Simulation summary

* Rb2InLaS4 (P2/m, No. 10): PBEsol hole effective mass (harmonic mean over directions) 0.630 m_0, G_H 20.93 GPa, VRH-averaged elastic modulus E 53.96 GPa, ν_VRH 0.289, longitudinal sound velocity v_l (polycrystalline) 4.102 km s⁻¹
* YPdP (P63/mmc, No. 194): HISS (remark: without LO-TO splitting) top zone-centre optical mode 310 1/cm
* LaAuO3 (P21/m, No. 11): r2SCAN+D3(BJ) (remark: doubtful: it includes the strain energy of another functional's geometry) heat of formation -2.08 eV atom⁻¹
* Hf2S (P-3m1, No. 164): PBEsol V/N 18.8 Å3/atom
* tetragonal PdO (P42/mmc): LDA V/N 11.9 Å3/atom; vs experiment: volume 12.23 Å³/atom (diffraction)
* Hf2CuC (P63/mmc): HSE06 calculated band gap 0.00 eV
* LaAgTe (P4/nmm, No. 129), -1.5% uniaxial strain parallel to [100]: PBEsol frequency of the lowest Γ-point optical mode (negative values denote imaginary frequencies) 34.61 1/cm
* Ti3Pd5 (P4/mmm, No. 123), ε_biax = +1.6% in the (110) plane: r2SCAN unit-cell parameter a 3.281 Å, lattice constant c 11.63 Å, calculated density 8.965 g cm⁻³, average nearest-neighbor distance 2.645 Å, d_min(Ti–first shell) 2.589 Å, longest Ti–neighbour distance in the first coordination sphere 3.281 Å; vs experiment: unstrained Ti3Pd5 (tetragonal tP8, P4/mmm): a = 3.263, c = 11.436 Å